Calculated properties

At the r²SCAN level, Ga3P2Sb (P3m1, trigonal) (-2% biaxial strain in the (0001) plane) shows a strain energy of 10.23 meV atom⁻¹ and an average in-plane normal stress (+ tensile, − compressive) of -3.585 GPa.
According to GGA-PBE, KNaSbNbO6 (F-43m, cubic) (+3% biaxial strain in the (110) plane) (remark: doubtful) has a m_e* of 0.33 mₑ.
According to r²SCAN, AgInAsCl (P3m1) (+2% biaxial strain in the (0001) plane, other dimensions held) (remark: without LO-TO splitting) has a highest optical phonon frequency at Γ of 222 cm^-1.
According to B3PW91, epsilon-InSe (-1% biaxial strain in the (0001) plane) has a theoretical E_g of 1.55 eV. Measurements on unstrained InSe (P-6m2) find a band gap of 1.31 eV (4 K, near-band-edge photoluminescence peak).
At the MACE-MPA-0+D3(BJ) (machine-learned potential) level, ordered Sc0.8Al0.2N (R-3m, rhombohedral) (+2% biaxial strain in the (0001) plane) shows a V/N of 11.0 Å^3/atom.
According to PBE0@PBE, sinoite (Si2N2O) (-4.5% biaxial strain in the (010) plane) has a theoretical E_g (direct) of 8.028 eV.
At the r²SCAN level, hafnium zirconium nitride (Hf2Zr5N7) (C2/m, monoclinic) (C2/m order with 38% unlike pairs) shows a lattice constant a of 10.74 Å, a lattice parameter b of 3.225 Å, a cell length c of 9.676 Å, a crystallographic density D_x of 9.076 g/cm^3, a ⟨d_NN⟩ of 2.257 Å and a β (conventional cell) of 95.78 °.
According to r²SCAN, ilmenite-type ZnGeO3 (R-3, rhombohedral) has a theoretical E_g (direct) of 2.894 eV.
According to PBE+U, manganese mercury fluoride (Mn2HgF6) (P4_2/mnm, tetragonal) has a maximum site-projected spin moment of 4.670 Bohr magnetons.
At the SevenNet-l3i5+D3(BJ) (machine-learned potential) level, ZnSnO3 (R3m) (remark: without LO-TO splitting) shows a highest optical phonon frequency at Γ of 526 cm^-1.
According to GLLB-SC, SnSi4 (Cm) (-1% biaxial strain in the (010) plane) has a theoretical E_g (direct) of 0.855 eV.
At the vdW-DF-cx level, cesium molybdenum fluoride (Cs3MoF6) (Fm-3m, cubic) (at 15 GPa) shows a net magnetization of 0.30 μ_B/atom.
According to PET-OMAD-S+D3(BJ) (machine-learned potential), CsO3Cl (Pmn2_1, orthorhombic) (+3% biaxial strain in the (100) plane) has a strain energy of 2.893 meV atom⁻¹ and an average in-plane normal stress (+ tensile, − compressive) of 0.801 GPa.
At the GGA-PBE level, hafnium tantalum carbide (HfTa3C4) (Pm-3m, cubic) (on the lattice of Ta3NbC4) shows a ⟨d_NN⟩ of 2.240 Å and an average nearest-neighbor distance at the 6-coordinate Hf site of 2.240 Å.
According to TPSS, face-centered cubic Cu has a density of states N(E) averaged over approximately E_F ± 0.2 eV of 0.296 states/eV per atom and an average band velocity magnitude at E_F of 11.06 10⁵ m/s.
According to GGA-PBE, sodium lithium barium arsenide (NaLiBa2As2) (P-62m, hexagonal) (+1.5% biaxial strain in the (10-10) plane) has a cell length c of 9.625 Å, a crystallographic density D_x of 4.197 g/cm^3, a ⟨d_NN⟩ of 3.100 Å, a shortest bond length from Na to its first coordination sphere of 3.075 Å, a maximum first-shell Na–neighbour separation r_max of 3.834 Å and a strain component in the direction normal to (10-10) of -1.310 %.
According to GGA-PBE, B1 ScS has a lattice constant a of 5.222 Å, a crystallographic density D_x of 3.593 g/cm^3, a ⟨d_NN⟩ of 2.611 Å, a shortest bond length from Sc to its first coordination sphere of 2.611 Å and a maximum first-shell Sc–neighbour separation r_max of 2.611 Å. In experiments on ScS (Fm-3m), a = 5.19 Å (NaCl type, 298 K) and the density is 3.66 g/cm³ (NaCl type, 298 K).
At the HSE06 level, WTiO4 (P-6m2) shows a theoretical E_g of 0.00 eV.
At the PET-OMat-S (machine-learned potential) level, ordered Hf0.75Zr0.25N (I4/mmm, tetragonal) (remark: without LO-TO splitting) shows a highest optical phonon frequency at Γ of 498 cm^-1.
At the GGA-PBEsol level, cesium gallium niobium chloride (Cs4GaNbCl12) (R-3m, rhombohedral) shows a V/N of 30.3 Å^3/atom.
At the GGA-PBE level, WAlN2 (P3m1) shows a V/N of 11.3 Å^3/atom.
According to GGA-PBE, GeSi5N8 (Pm) (+3% uniaxial strain along [010]) (remark: without LO-TO splitting) has a highest optical phonon frequency at Γ of 997 cm^-1.
At the r²SCAN level, the Mg-Al compound MgAl3 (Cmmm, orthorhombic) (+3% biaxial strain in the (001) plane) shows a theoretical E_g of 0.00 eV.
According to PET-MAD-S 1.6 (machine-learned potential), CdMg4S3Se2 (R3m, rhombohedral) has a Hill shear modulus of 18.46 GPa, an isotropic Young's modulus in the Voigt–Reuss–Hill (VRH) scheme of 49.68 GPa, a C11 of 80.36 GPa, a C12 of 44.42 GPa, a C13 of 35.88 GPa and a C33 of 90.49 GPa.
At the GGA-PBE level, fluorite-type MgF2 shows a V/N of 10.4 Å^3/atom. Measurements on MgF2 (P42/mnm) find a volume of 10.73 Å³/atom (diffraction).
At the revPBE level, fluorite CdF2 shows a theoretical E_g (direct) of 3.505 eV. When it is measured, the smallest direct gap is 8.7 eV.
At the MACE-MPA-0 (machine-learned potential) level, MoSi7C8 (R3m, rhombohedral) shows a V/N of 10.8 Å^3/atom.
At the GGA-PBEsol level, AuCu3-type ScGa3 (remark: doubtful) shows a density of states N(E) averaged over approximately E_F ± 0.2 eV of 0.453 states/eV per atom and an average band velocity magnitude at E_F of 5.981 10⁵ m/s.
According to PET-MAD-S 1.6 (machine-learned potential), TiHfCN (P4/mmm, tetragonal) (-2% biaxial strain in the (001) plane) has a V/N of 10.6 Å^3/atom.
At the PET-MAD-S 1.6 (machine-learned potential) level, lead tin selenide (Pb2SnSe3) (Immm, orthorhombic) shows a lowest zone-centre optic mode frequency (negative when imaginary) of -75.38 cm^-1.
At the LDA level, cubic BP (-4.5% uniaxial strain along [111], other dimensions held) shows a strain energy of 33.38 meV atom⁻¹ and a uniaxial stress (tension positive) of -21.78 GPa.
According to GGA-PBEsol, ordered InP0.6As0.4 (I-4m2, tetragonal) has a theoretical E_g (direct) of 0.153 eV. As measured, InP0.6As0.4 (alloy, F-43m) has a band gap of 0.93 eV (film, 4 K, photoluminescence).